| Compound | Symmetry | System | Functional | Mean atomic volume [Å³ per atom] | experimental value |
|---|---|---|---|---|---|
| hexagonal tantalum monophosphide (TaP) | #194 | - | DFT-LDA | 15.4 | - |
| tetragonal ordered Sc0.5In0.5N | #115 | (001) plane strained biaxially by -1% | GGA-PBEsol | 14.7 | - |
| cubic ordered Cd0.75Hg0.25Te | #215 | - | DFT-LDA | 32.7 | - |
| tetragonal In3P2As | #119 | - | DFT-LDA | 25.5 | - |
| cubic LaIn3 | #221 | - | r²SCAN | 27.1 | - |
| tetragonal YGaN2 | #115 | (110) plane strained biaxially by -0.75% | PET-MAD-S 1.6 (machine-learned potential) | 14.5 | - |
| CsCl-type LaZn | - | - | PBE+D3(BJ) | 25.4 | volume 26.37 Å³/atom (diffraction) |
| zinc-blende indium monophosphide | - | (111) plane strained biaxially by +1% | r²SCAN | 26.0 | unstrained InP (F-43m): volume 25.03 Å³/atom (diffraction) |
| cubic magnesium monoxide (MgO) | #225 | (111) plane strained biaxially by -1.2% | WC | 9.2 | unstrained MgO (Fm-3m): volume 9.35 Å³/atom (300 K, diffraction) |
| trigonal ordered Cd0.5Zn0.5O | #156 | - | PET-OMAD-S (machine-learned potential) | 13.8 | - |
| vacancy-ordered double perovskite cesium hexaiodohafnate | - | - | GGA-PBE | 48.0 | volume 43.46 Å³/atom (diffraction) |
| monoclinic ordered Mg3Sb0.5As1.5 | #8 | - | optB88-vdW | 23.1 | - |